First-principles data

VO4 (C2/c) by rVV10 -> theoretical Eg 1.3 eV
Ag2Ga2Te3S (#5) by evGW0@r2SCAN -> theoretical Eg 1.4 eV
D022 TaAl3 (#139), +2% biaxial strain in the (001) plane by SCAN -> theoretical Eg 0.0 eV; vs expt.: unstrained TaAl3 (I4/mmm): band gap = 0 eV (metallic, no gap)
CuPt-ordered GaAlAs2, -0.75% biaxial strain in the (0001) plane by GW (G0W0 from HSE06) -> theoretical Eg 2.1 eV
AlGa3Se4Te2 (#8) by evGW@r2SCAN -> theoretical Eg 2.3 eV
NaLiZnS2 (P3m1) by DD-RSH-CAM -> theoretical Eg 3.8 eV; vs expt.: NaLiZnS2 (alloy, P-3m1): band gap = 3.41 eV (UV-Vis transmission)
GaS (R-3m), -0.5% uniaxial strain along [0001] by GW (G0W0 from HSE06) -> theoretical Eg 2.7 eV; vs expt.: GaS (3-layer polytype, R-3m): band gap = 2.55 eV (film, room-temperature photoluminescence)
Ba3Lu4O9 (#155), +1% biaxial strain in the (0001) plane by HSE -> theoretical Eg 4.6 eV; vs expt.: unstrained Ba3Lu4O9 (R3): band gap = 5.64 eV (powder, diffuse reflectance)
Zn2In2O5 (#160) by HSE -> theoretical Eg 2.5 eV; vs expt.: Zn2In2O5 (phase not stated): band gap = 2.9 eV (3.6e+20 carriers per cm³)
Ir3Zn (#123) by MN12-SX -> theoretical Eg 0.0 eV
Li2MgZnN2 (#160) by DFT-LDA -> theoretical Eg 1.7 eV
paramontroseite VO2, -1.2% biaxial strain in the (010) plane by GGA-PBEsol -> theoretical Eg 0.0 eV; vs expt.: unstrained VO2 (monoclinic M1, P21/c): band gap = 0.7 eV (approximate, insulating phase below 68 C)
zircon-type LuVO4, +1% uniaxial strain along [110] by DD-RSH-CAM+SOC -> theoretical Eg 6.1 eV; vs expt.: LuVO4 (I41/amd): optical gap = 3.76 eV (at an unstated temperature, by optical absorption, on a single crystal)
YPt6B2 (#191), on the lattice of CaPt6B2 by optB86b-vdW -> theoretical Eg 0.0 eV
CoPt8 (I4/mmm), at 15 GPa by HSE -> theoretical Eg 0.0 eV
Ba2ZrPbO6 (#225), +1% uniaxial strain along [111], other dimensions held by HSE -> theoretical Eg 3.7 eV